Simulation summary

Compound  Space group  System  Theory  Cell volume per atom [A^3/atom]  measured
Rb2LiRhF6  P-3m1  -  DFT (PBEsol)  15.5  -
SiO2  P213  -  r2SCAN+rVV10  14.1  volume 15.29 Å³/atom (diffraction)
Cr2AuO4  Fd-3m  -  PBE+U  12.0  -
ordered In0.5Ga0.5O  R3m  -  PBE+D4  15.5  -
ordered AlAs0.5Sb0.5  R3m  +1% uniaxial strain along [11-20]  SevenNet-0 (machine-learned potential)  26.7  -
AlB2-type ScB2  -  at 3 GPa  r2SCAN meta-GGA  9.9  ScB2 (P6/mmm) at ambient pressure: volume 10.08 Å³/atom (diffraction)
BC8 Si  -  at 1.5 GPa  DFT (PBEsol)  17.9  Si (Ia-3) at ambient pressure: volume 18.26 Å³/atom (diffraction)
Cu2InAlO4  R-3m  +3% uniaxial strain along [0001]  MACE-MPA-0 (machine-learned potential)  12.4  -
CsSb2Se4  P-1  -  DFT (PBEsol)  29.9  -
AlSb2PTe5  P-3m1  P-3m1 order with 0% unlike pairs  rev-vdW-DF2  28.5  -
MoPtS4  P-3m1  +2% uniaxial strain along [0001]  PBE+D3(BJ)  17.8  -
HfS2  P63mc  -  rev-vdW-DF2  22.3  -
CoNiSi4  P4/mmm  -  DFT (PBE)  13.1  -
ZnSnO2  I4mm  -  SevenNet-0+D3(BJ) (machine-learned potential)  16.0  -
AgAl2NbCo8  P3m1  -  PET-OMat-S (machine-learned potential)  12.4  -
Pb3Cd3S2Se4  P4mm  +0.8% biaxial strain in the (110) plane  r2SCAN meta-GGA  26.0  -